First-principles data

## tetragonal rutile tin(IV) oxide
WC results
volume: 12.6 Å^3/atom
measured: volume = 11.97 Å³/atom (diffraction)